Within PBEsol, L21 HfNi2Sn is found to have a volume per atom of 14.9 Å³/atom. When HfNi2Sn (Fm-3m) is measured, the volume is 15.19 Å³/atom (diffraction).